cubic NiAl in P2_13, #198 / PET-OMat-S (machine-learned potential) / V/N 12 Å3/atom; vs measured: NiAl (Pm-3m): volume 11.96 Å³/atom (diffraction)
orthorhombic Zr2CoFeIn in Cmmm, #65 / PET-OMat-S (machine-learned potential) / B_0 125 GPa
orthorhombic AgAlSeTe in I2_12_12_1, #24, neutral Al_Te center, 32-atom cell / PBE+D3 (remark: doubtful: the moment doesn't fit the electron count, so bands are partly filled on this k-mesh) / total spin magnetic moment of the cell 0.778 μ_B / largest single-site spin moment (m_max) 0.248 μ_B
trigonal ordered Sc0.5Ga0.5N in P3m1, #156, (11-20) facet, 5.0 Å film / DFT (r2SCAN) / VBM depth below vacuum 4.5 eV
tetragonal ordered KBr0.5I0.5 in P4/mmm, #123, (110) facet, 5.9 Å film / WC / VBM depth below vacuum 5.1 eV
trigonal GaAl2P3 in P3m1, #156 / HSE06@PBE / computed direct gap E_g,dir 2.981 eV
rhombohedral ordered Ge0.75Si0.25 in R3m, #160, (11-20) facet, 6.0 Å film, hydrogen-capped / DFT (PBE) / EA 3.3 eV
monoclinic Si5C3Ge2 in Cm, #8 / MACE-MPA-0 (machine-learned potential) / ΔE_f 0.2 eV atom⁻¹